DFT results

When Th2FeS5 (C2/c) (spins ferromagnetic) is calculated with hybrid DFT (HSE06), the max. atomic spin moment m_s is 3.541 μB. We ran DFT (r2SCAN) on NiZrO3 (R-3) and found that its max. atomic spin moment m_s is 1.690 μB. We ran rev-vdW-DF2 on NiBrI (R3m) (+4.5% (0001) biaxial strain, out-of-plane dimension fixed) and found that its max. atomic spin moment m_s is 1.262 μB, its strain energy per atom is 28.94 meV per atom and its average in-plane normal stress (+ tensile, − compressive) is 3.764 GPa. We ran DFT (r2SCAN) on Na3Fe3MnO8 (R-3m) and found that its max. atomic spin moment m_s is 4.120 μB. We ran rSCAN on NiO (R-3m) and found that its max. atomic spin moment m_s is 1.557 μB. When it is measured, the ordered moment is 2 μB (rhombohedral, for Ni, neutron diffraction). We ran DFT-LDA on CdMnTe2 (R3m) (remark: not the ground state) and found that its max. atomic spin moment m_s is 4.772 μB. We ran DFT (r2SCAN) on Cd2V3NiO8 (P-1) and found that its max. atomic spin moment m_s is 1.810 μB. When LaRuFe2O6 (R3) is calculated with DFT (r2SCAN), the max. atomic spin moment m_s is 3.741 μB. When MnSnTa2O8 (C2/m) is calculated with PW91, the max. atomic spin moment m_s is 4.257 μB. When hematite (iron(III) oxide) (collinear AFM, moments changing sign from one (10-10) plane to the next) is calculated with DFT (PBEsol), the max. atomic spin moment m_s is 3.318 μB and the relative energy vs. the run started from ferromagnetic order is 82.17 meV per Fe atom. Experiment gives Fe2O3 (α, corundum, R-3c) an ordered moment of 5 μB (for Fe). We ran DFT-LDA on CsNiCl3 (P63/mmc) and found that its max. atomic spin moment m_s is 1.400 μB. As measured, it has an ordered moment of 1.04 μB (for Ni, neutron scattering). When ZnVCrO4 (Imma) is calculated with PBE+U, the max. atomic spin moment m_s is 2.930 μB. We ran DFT (PBEsol) on sodium chromite (NaCrO2) (C2/m) and found that its max. atomic spin moment m_s is 2.933 μB. When gamma-manganese(II) selenide is calculated with RPBE (remark: not the ground state), the max. atomic spin moment m_s is 4.367 μB. We ran PBE+U on Li4Cu2Mn2O7 (C2/m) and found that its max. atomic spin moment m_s is 3.830 μB. When VAlO3 (R3c) (FM spin arrangement) is calculated with HSEsol, the max. atomic spin moment m_s is 1.557 μB. When PbCoAsO5 (C2/m) is calculated with PBE+U, the max. atomic spin moment m_s is 2.940 μB. When ZrMn6Sn6 (P6/mmm) is calculated with DFT (PBEsol), the max. atomic spin moment m_s is 2.253 μB. As measured, ZrMn6Sn6 (P6/mmm) has an ordered moment of 2.11 μB (powder, for Mn, 2 K, neutron diffraction). We ran DFT (r2SCAN) on BaCr2Ga2O7 (C2/c) and found that its max. atomic spin moment m_s is 2.870 μB. We ran PBE+U on GdTiFe11 (Imm2) and found that its max. atomic spin moment m_s is 7.080 μB. We ran PBE+U on EuRhGaAl3 (Pmma) and found that its max. atomic spin moment m_s is 6.710 μB. When LiCuCrF6 (P42nm) is calculated with PBE+U, the max. atomic spin moment m_s is 2.900 μB. When Sc4Cr6RuGe6 (I4mm) is calculated with DFT (PBE), the max. atomic spin moment m_s is 2.410 μB. When Na3MnCPO7 (P21/m) (uniaxial strain ∥ [001]: +2%) is calculated with DFT (PBEsol), the max. atomic spin moment m_s is 4.474 μB, the strain energy per atom is 1.388 meV per atom and the uniaxial stress σ (positive in tension) is 1.949 GPa.